Simulation summary

Q: What does r2SCAN give for Li3RaHg2 (P6/mmm)?
A: The ΔE_f is -0.33 eV/atom.

Task: estimate the r2SCAN result for Mo4ReP5 (P-6m2).
Answer: ΔE_f -0.61 eV/atom

Q: What does PBEsol give for B2 ThTe?
A: The ΔE_f is -1.15 eV/atom.

Q: What does r2SCAN give for Cs2Ni3Se4 (Fmmm)?
A: The ΔE_f is -0.78 eV/atom.

Task: estimate the r2SCAN+rVV10 result for Tl5(HPO3)(PO4) (P1).
Answer: ΔE_f -1.53 eV/atom

Task: estimate the r2SCAN result for Li2OsGa2 (R-3m).
Answer: ΔE_f -0.22 eV/atom

Task: estimate the r2SCAN result for NpS2 (Fm-3m).
Answer: ΔE_f -1.87 eV/atom

Task: estimate the HSE06 result for MgGeTeO6 (P312).
Answer: ΔE_f -1.65 eV/atom

Task: estimate the r2SCAN+rVV10 result for YRh3B2 (P6/mmm).
Answer: ΔE_f -0.77 eV/atom

Task: estimate the r2SCAN result for ScAu4 (P21/m).
Answer: ΔE_f -0.56 eV/atom
Experimentally, ScAu4 (I4/m) has a formation enthalpy of -286.5 kJ/mol (high-temperature direct synthesis calorimetry).

Q: What does r2SCAN give for GaRhO3 (R3m)?
A: The ΔE_f is -1.49 eV/atom.

Task: estimate the PBEsol result for Ti3O3N2 (Cmcm).
Answer: ΔE_f -2.44 eV/atom

Q: What does r2SCAN+rVV10 give for Na2PdP2O7 (Imm2)?
A: The ΔE_f is -2.05 eV/atom.

Q: What does r2SCAN+rVV10 give for Sc6Nb2C5 (R-3m)?
A: The ΔE_f is -0.69 eV/atom.

Task: estimate the r2SCAN+rVV10 result for (H3O)Ge2HBr2 (R3m).
Answer: ΔE_f -0.48 eV/atom

Q: What does r2SCAN give for AgGa (Pmma)?
A: The ΔE_f is 0.06 eV/atom.

Task: estimate the r2SCAN result for Na5PbSb (P4/mmm).
Answer: ΔE_f -0.30 eV/atom

Task: estimate the r2SCAN result for Na5Pt3B (P-62m).
Answer: ΔE_f -0.11 eV/atom

Q: What does HSE06 give for Ra2MoO5 (Pna2_1)?
A: The ΔE_f is -2.51 eV/atom.

Q: What does PBE give for YbAg3 (Pm-3m)?
A: The ΔE_f is -0.13 eV/atom.

Task: estimate the r2SCAN+rVV10 result for Li5SbO5 (C2/m).
Answer: ΔE_f -1.99 eV/atom

Q: What does r2SCAN give for M'-type TbTaO4?
A: The ΔE_f is -3.58 eV/atom.

Q: What does LDA give for NaVO3 (R3c)?
A: The ΔE_f is -2.52 eV/atom.
In the lab, NaVO3 (monoclinic, C2/c) shows a formation enthalpy of -1145 kJ/mol (298 K).

Q: What does r2SCAN give for LiOs2Be7Si2 (P3m1)?
A: The ΔE_f is -0.30 eV/atom.